Computed values

With r²SCAN+U+rVV10, we obtain for MnF2 (Pa-3) a volume of 11.9 Å³/atom. Experiment gives MnF2 (P42/mnm) a volume of 13.11 Å³/atom (diffraction).